Relaxed structures from a DFT study of Pt on Si's site in Si3N4 (P63/m)

They can include metastable forms and reference structures, such as a clean host or a free molecule. Learned potentials proposed many of the starting structures, and made any amorphous part.

A periodic cell (N48PtSi35, charge -2), relaxed in r2SCAN with forces of up to 0.48 eV/Å left:
84
Lattice="3.8028 -6.5866 5.8122 -7.6055 0 5.8122 -3.8028 -6.5866 -5.8122" pbc="T T T"
N -2.848 -8.623 -2.228
N -2.357 -4.58 -2.155
Si -3.991 -3.966 -2.179
N -6.253 -6.451 -2.147
N -1.697 -10.617 -1.032
Si -3.437 -9.406 -0.76
N -5.129 -8.616 -0.73
N -8.992 -6.782 -0.726
N -1.417 -6.768 -0.725
Si -6.159 -5.459 -0.731
Si -1.566 -5.055 -0.705
N -4.748 -4.457 -0.677
N -1.356 -1.973 -0.731
Pt -0.193 -10.64 0.345
N 0.049 -8.678 0.638
N -7.583 -8.776 0.712
N -2.79 -8.741 0.738
Si -5.963 -8.138 0.705
Si -8.951 -7.717 0.732
Si -1.38 -7.746 0.716
N -6.152 -6.401 0.738
Si -3.971 -3.925 0.746
N -3.785 -2.204 0.719
Si -2.202 -1.511 0.715
N -2.382 -4.605 0.756
Si -2.425 -12.036 2.222
Si -5.421 -11.675 2.179
N -3.831 -11.005 2.157
Si -3.58 -9.292 2.165
N -5.169 -8.583 2.184
N -8.966 -6.77 2.182
N -1.38 -6.798 2.184
Si -6.167 -5.452 2.189
Si 1.424 -5.409 2.208
Si -1.565 -5.075 2.204
Si -9.101 -5.045 2.227
N -4.791 -4.413 2.182
N 0.022 -4.374 2.22
Si -7.356 -2.683 2.193
Si 0.214 -2.641 2.173
N -1.389 -1.988 2.16
N -7.504 -4.393 2.264
N -1.077 -11.112 2.378
N -6.231 -11.221 3.635
N -2.771 -8.769 3.612
N 0.017 -8.816 3.631
N -7.601 -8.731 3.601
Si -5.999 -8.115 3.633
Si 1.599 -8.133 3.621
Si -1.36 -7.782 3.615
Si -8.99 -7.714 3.626
N 1.382 -6.416 3.629
N -2.482 -4.682 3.626
Si -4.023 -3.915 3.641
N -6.556 -2.165 3.646
N -3.788 -2.217 3.631
Si -5.146 -1.151 3.642
N -6.139 -6.383 3.65
Si -2.178 -1.562 3.658
Si -7.847 -10.442 3.774
N -3.706 -10.984 5.031
Si -5.319 -11.62 5.084
Si -3.553 -9.275 5.07
N -5.122 -8.55 5.073
N -1.44 -6.844 5.081
Si -6.202 -5.433 5.102
Si 1.189 -5.44 5.054
Si -1.725 -5.134 5.102
N -0.198 -4.459 5.12
N -7.576 -4.386 5.125
N -4.827 -4.386 5.098
Si -7.37 -2.667 5.091
N -2.762 -8.789 6.541
Si -5.963 -8.11 6.529
Si -1.371 -7.771 6.539
N 1.414 -6.372 6.514
N -6.569 -2.147 6.537
N -5.901 -11.102 6.587
N -6.144 -6.367 6.559
N -2.512 -4.696 6.559
Si -4.034 -3.899 6.577
N -5.124 -8.54 7.999
N -1.395 -6.816 7.984
N -4.806 -4.382 8.022
